Simulation summary

Q: What does DFT (r2SCAN) give for CaPb2Te3 (Immm, No. 71) (in the CaSn2Te3 lattice)?
A: The compression modulus is 51 GPa.

Q: What does r2SCAN+D3(BJ) give for Mo2Re2S7Se (P3m1, No. 156) (at 1 GPa)?
A: The volumetric strain is -2.261 %.

Q: What does DFT (r2SCAN) give for TiRuNi3Al3 (Amm2, No. 38) (-0.8% [100] uniaxial strain)?
A: The density of states N(E) averaged over approximately EF ± 0.2 eV is 0.608 states/eV per atom, the total energy per atom referenced to zero strain is 0.717 meV atom⁻¹ and the tension-positive uniaxial stress is -1.966 GPa.

Q: What does DFT (r2SCAN) give for Ta4AuC2P (P-6m2, No. 187)?
A: The formation energy from the elements is -0.68 eV/atom.

Task: estimate the DFT (LDA) result for AlPS2 (P2/c, No. 13).
Answer: density of states N(E) averaged over approximately EF ± 0.2 eV 0.210 states/eV per atom

Task: estimate the DD-r2SCANH result for Ba3HfTiMnO9 (P3m1, No. 156).
Answer: largest single-site spin moment (m_max) 2.931 μB

Q: What does rev-vdW-DF2 give for VPt2S6 (P-3m1) (at 4 GPa)?
A: The volume is 16.8 Å³ per atom.

Task: estimate the PET-MAD-S 1.6 (machine-learned potential) result for RuPd4Zn5 (P4/mmm, No. 123).
Answer: formation energy from the elements -0.47 eV/atom

Task: estimate the PET-OMAD-S (machine-learned potential) result for PbCdSe2 (P63mc) (-1.5% uniaxial strain along [11-20]).
Answer: total energy per atom referenced to zero strain 0.623 meV atom⁻¹ and tension-positive uniaxial stress -0.439 GPa

Task: estimate the PET-OMAD-S (machine-learned potential) result for HgBe2Te3 (Imm2, No. 44).
Answer: formation energy from the elements -0.26 eV/atom

Task: estimate the HSE12s+SOC result for Lu2ZnGe2 (Immm, No. 71) (in the Lu2ZnSi2 lattice).
Answer: computed bandgap 0.00 eV

Q: What does DFT (r2SCAN) give for Ga2SiO5 (Pnma) (at 9 GPa)?
A: The volume is 10.7 Å³ per atom.

Task: estimate the TM result for CoAgInBi (Pmn2_1, No. 31) (-2.25% [100] uniaxial strain).
Answer: density of states N(E) averaged over approximately EF ± 0.2 eV 0.615 states/eV per atom

Q: What does MACE-MPA-0 (machine-learned potential) give for gamma-MnO2 (C2/m) (remark: not the ground state)?
A: The compression modulus is 119 GPa.
Measurements on MnO2 (pyrolusite, P42/mnm) find a bulk modulus of 260 GPa (isothermal).

Task: estimate the HSEsol result for Ba2Pt3CuSn4 (P-4m2, No. 115) (at 0.5 GPa).
Answer: computed bandgap 0.00 eV

Q: What does PET-OMAD-S (machine-learned potential) give for Cu2CdSnSe4 (Aem2, No. 39)?
A: The volume is 24.1 Å³ per atom.
As measured, Cu2CdSnSe4 (I-42m) has a volume of 24.26 Å³/atom (diffraction).